- hexagonal C3SiTa4 (P6_3/mmc): DFT (r2SCAN) lattice parameter along the a axis 3.183 angstrom, unit-cell edge length c 22.59 angstrom, mass density 13.20 g/cm³, average nearest-neighbor distance ⟨dNN⟩ 2.262 angstrom
- orthorhombic Hf2Si4WZr (Pmm2): PET-MAD-S 1.6 (machine-learned potential) volume 17.1 A^3/atom
- rutile HfO2 (P42/mnm): MACE-MPA-0+D3(BJ) (machine-learned potential) Hill-averaged shear modulus GH 103.6 GPa, aggregate Young's modulus Y (VRH) 268.3 GPa, energy difference ΔE with respect to the fluorite structure -17.21 meV atom⁻¹, Poisson's ratio (Voigt–Reuss–Hill average) 0.295 [measured: HfO2 (P21/c): shear modulus = 109.2 GPa (powder, sonic resonance at room temperature); HfO2 (monoclinic, P21/c): Young's modulus = 246 GPa (ceramic, 298 K); HfO2 (phase not stated): Poisson's ratio = 0.25 (bulk value)]
- BaSrHfZrO6 (Pmmm), +1% uniaxial strain along [001]: DFT (PBEsol) electron effective mass 0.48 m₀
- rutile CoF2, ε_biax = +0.8% in the (001) plane: DFT (PBEsol) lattice parameter along the a axis 4.653 angstrom, unit-cell edge length c 3.166 angstrom, mass density 4.698 g/cm³, average nearest-neighbor distance ⟨dNN⟩ 1.993 angstrom, shortest Co–neighbor distance in the first coordination shell 1.993 angstrom, longest Co–X distance (X = first-shell neighbor) 2.046 angstrom [measured: unstrained CoF2 (rutile, P42/mnm): a = 4.7, c = 3.19 Å; unstrained CoF2 (tetragonal, P42/mnm): density = 4.46 g/cm³]
- NaCl-type SeSn: DFT (PBEsol) ΔHf -0.45 eV/atom [measured: SeSn (Pnma): formation enthalpy = -88.7 kJ/mol, or -0.45966 eV/atom]
- Ga2InAlP4 (P3m1), P3m1 order with 40% unlike pairs: PET-OMat-S (machine-learned potential) volume 22.2 A^3/atom
- orthorhombic ordered Ba0.5Ca0.5Hf0.5Zr0.5O3 (Pmmm): DFT (PBEsol) ΔHf -3.31 eV/atom